Ba6Y2Ti4O17 (P63/mmc): calculated and measured properties

Volume. Calculations give 15.63 Å³/atom with r2SCAN. Measurements give 15.50 Å³/atom (diffraction).